First-principles data

Na2InBC2 (P-6m2) (on the lattice of Na2GaBC2) was studied in PBE, where its density of states within about 0.2 eV of the Fermi energy equals 0.222 states/eV per atom.
Ge3Si3N8 (R3) (+1% uniaxial strain along [0001], other dimensions held) was studied in PBE, where its me* equals 0.33 mₑ.
Sc2YAlN4 (Pmmm) (at 5 GPa) was studied in PET-MAD-S 1.6 (machine-learned potential), where its mean atomic volume equals 11 Å³/atom.
As measured, NiP2 (C2/c) has an optical gap of 0.73 eV (298 K). Within PBEsol, monoclinic nickel diphosphide (#15) is found to have a computed band gap Eg of 0.3 eV.
Si7C (#215) (+2% strain applied along the [001] axis) was studied in PBE, where its mass per unit volume equals 2.439 g/cc, its nearest-neighbor distance averaged over all atoms equals 2.149 Å, its min. Si–1NN distance equals 2.031 Å, its first-shell Si bond distance (max.) equals 2.348 Å and its strain averaged over the two transverse directions equals -0.529 %.
NiZnSn2 (#164) was studied in LDA, where its E_f equals -0.1 eV atom⁻¹.
Ti4CP2 (#189) was studied in SevenNet-l3i5 (machine-learned potential), where its Voigt–Reuss–Hill shear modulus equals 77.83 GPa, its VRH-averaged elastic modulus E equals 199.7 GPa, its C11 equals 230.9 GPa, its C12 equals 105.0 GPa, its C13 equals 115.2 GPa and its C33 equals 250.4 GPa.
In the lab, unstrained SrLuCuS3 (Cmcm) shows a volume of 21.15 Å³/atom (298 K, diffraction). SrLuCuS3 (#63) (+3% (001) biaxial strain) was studied in PET-OMAD-S (machine-learned potential), where its mean atomic volume equals 21 Å³/atom.
Within GLLB-SC, Li2MgZrO4 (I-4m2) (+1.6% uniaxial strain along [001]) is found to have a computed min. direct gap of 6.291 eV.
In the lab, CdS (P63mc) shows a band gap of 2.45 eV (wurtzite). wurtzite cadmium(II) sulfide (#186) was studied in GW (G0W0 from PBE), where its computed band gap Eg equals 2.0 eV.
Within PBEsol+D3(BJ), In2AlBi3 (P3m1) is found to have a density of states within about 0.2 eV of the Fermi energy of 0.068 states/eV per atom.
Within PBE, Rb3Cl2Br (#187) (+1.2% strain applied along the [0001] axis) is found to have a mean atomic volume of 40 Å³/atom.
Within r2SCAN, Ba2ZrTiO6 (Fm-3m) (+1.5% uniaxial strain along [110]) (remark: doubtful: the result may have an error that comes from the set-up or the analysis) is found to have a me* of 0.67 mₑ.
Within LDA, ordered NaMg0.5Cd0.5 (#194) (+4.5% strain applied along the [1-100] axis) is found to have a mean atomic volume of 26 Å³/atom.
PbHfO3 (lead hafnium oxide) (#38) was studied in r2SCAN (remark: doubtful: it includes the strain energy of another functional's geometry), where its ΔE (vs. Pm-3m phase) equals -35.98 meV/atom.
Within r2SCAN, In3Ga3P5As (#156) (under +3% shear between [1-100] and [0001]) is found to have a computed band gap Eg of 0.5 eV.
Within PBE, Al6P3As2Sb (#5) (under +2.4% shear between [010] and [001]) is found to have a computed min. direct gap of 1.090 eV.
A two-dimensional (2D) nanosheet of ordered PbS0.5Se0.5 was studied in PBEsol (remark: doubtful), where its mean in-plane stiffness (2D Young's modulus) equals 48.81 N/m.
La5Si3 (#193) was studied in SevenNet-l3i5 (machine-learned potential), where its E_f equals -0.6 eV atom⁻¹.
Li2CuMn3O8 (#166) was studied in PBE+U, where its E_f equals -1.9 eV atom⁻¹.
CoPd2Ni (#25) was studied in optB88-vdW, where its magnetization M equals 0.8 μB per atom.
Within PBE, In2Ga2SeTe3 (Fmm2) (+2.4% biaxial strain in the (001) plane) is found to have a strain energy of 4.928 meV/atom and an average in-plane normal stress (+ tensile, − compressive) of 1.084 GPa.
nitratine (nitrate of soda) (-0.5% strain applied along the [11-20] axis) was studied in r2SCAN, where its computed band gap Eg equals 3.6 eV.
ordered Sn0.2Si0.8C (#8) was studied in PBEsol+D3(BJ) (remark: doubtful: it includes the strain energy of another functional's geometry), where its E_f equals -0.1 eV atom⁻¹.